Within r2SCAN+rVV10, monoclinic AlN₄Sc₂Y (Cm) (+0.75% (100) biaxial strain) is found to have a harmonic mean of the directional hole effective masses of 0.479 m_e.
pyrophanite (MnTiO3) (R-3) was studied in r²SCAN, where its ρ_calc equals 4.646 g/cm³, its average distance from each atom to its closest neighbor equals 1.927 Å, its unit-cell parameter a equals 5.123 Å, its cell parameter along the c axis equals 14.23 Å and its average distance from the Ti site to its 6 nearest neighbors equals 1.989 Å. Experiment gives it a density of 4.55 g/cm³ (hexagonal, 298 K) and a = 5.137 Å (ilmenite, 298 K).
Within SevenNet-l3i5 (machine-learned potential), A15 Mo₃Pt is found to have a volume of 15.8 A^3/atom. When it is measured, the volume is 15.50 Å³/atom (diffraction).
Within GFN1-xTB (tight binding), orthorhombic S₈TaW₃ (Imm2) is found to have a frequency of the lowest Γ-point optical mode (negative values denote imaginary frequencies) of 20.89 cm-1.
Within PBE, orthorhombic MnVZr (Imma) is found to have an electronic DOS in a window of about ±0.2 eV centered on the Fermi energy of 0.826 states/eV per atom.
Within r²SCAN, tetragonal Fe₃NV (P4/mmm) (-0.5% (110) biaxial strain) (remark: doubtful) is found to have an electronic DOS in a window of about ±0.2 eV centered on the Fermi energy of 0.908 states/eV per atom, a spin polarization near the Fermi level of -54.56 % and a maximum local spin moment of 2.761 Bohr magnetons.
Within PBEsol, Y2PTe2S (P-3m1) is found to have an enthalpy of formation of -1.01 eV atom⁻¹.
tetragonal CrLi₂Te₂ (P4̄m2) was studied in PET-OMat-S (machine-learned potential), where its volume equals 26.6 A^3/atom.
Within r²SCAN, a free-standing 2D crystal of HgSeSnTe (remark: doubtful) is found to have an ionization potential (IP) of 4.73 eV.
Within MACE-MPA-0 (machine-learned potential), rhombohedral Bi₂SSeTe (R3m) (R3m-ordered, unlike-pair fraction 50%) (remark: doubtful: it includes the strain energy of another functional's geometry) is found to have an E_rel (reference: R3m ordering, 100% unlike pairs) of 3.756 meV per atom.
trigonal CNbSiSn (P3m1) was studied in rev-vdW-DF2, where its volume equals 16.7 A^3/atom.
Within PBE+D3(BJ), trigonal ordered ZrS₀.₅SeTe₀.₅ (P3m1) (uniaxially strained by +2% along [11̄00]) is found to have a volume of 24.9 A^3/atom.
monoclinic Cu₅In₃O₄ (Cm) was studied in SevenNet-0 (machine-learned potential), where its enthalpy of formation equals -0.52 eV atom⁻¹.
monoclinic Ag₄CoO₃ (Cc) was studied in r²SCAN, where its maximum local spin moment equals 2.560 Bohr magnetons.
L12 AuFe₃ was studied in PBEsol, where its unit-cell parameter a equals 3.706 Å, its ρ_calc equals 11.89 g/cm³ and its average distance from each atom to its closest neighbor equals 2.621 Å.
orthorhombic CsLuO₆Sn₂ (Amm2) (at 1.5 gigapascals) was studied in revTPSS, where its computed bandgap equals 1.38 eV.
orthorhombic O₂Ti (Pca2₁) (at the lattice parameters of ZrO₂) was studied in PBE, where its frequency of the lowest Γ-point optical mode (negative values denote imaginary frequencies) equals -38.69 cm-1, its ⟨ε∞⟩ equals 6.491 and its mean long-wavelength refractive index equals 2.548. In experiments on unstrained O2Ti (anatase, I41/amd), the refractive index is 2.554 (at 589 nm). In experiments on unstrained O2Ti (rutile, P42/mnm), the electronic permittivity is 7.37 (weighted mean over directions).
Within PW91, orthorhombic ordered Zr₀.₂₅Ti₀.₇₅N (Imma) (remark: doubtful: it includes the strain energy of another functional's geometry) is found to have a relative energy vs. P4/mmm ordering of 0.542 meV per atom.
InAlSe3 (Cm) was studied in SCAN, where its enthalpy of formation equals -0.73 eV atom⁻¹.
Within MACE-MPA-0 (machine-learned potential), Mg2GaAl3O8 (C2/m) (-2.4% biaxial strain in the (100) plane) is found to have a total energy per atom referenced to zero strain of 11.64 meV per atom and an average in-plane normal stress (+ tensile, − compressive) of -8.179 GPa.
monoclinic As₄OsRu (P2/m) (uniaxially strained by -0.75% along [001]) was studied in GW (G0W0 from PBE), where its computed bandgap equals 0.89 eV.
monoclinic CrF₆FeNa₂ (C2/m) (-1% (001) biaxial strain) was studied in PBE, where its net spin moment equals 0.75 μB per atom.
trigonal MnNPSn (P3m1) was studied in PBEsol, where its net spin moment equals 0.49 μB per atom.
Within PET-OMat-S (machine-learned potential), monoclinic Mg₃N₄Sr₃ (P2/m) is found to have an enthalpy of formation of -0.59 eV atom⁻¹.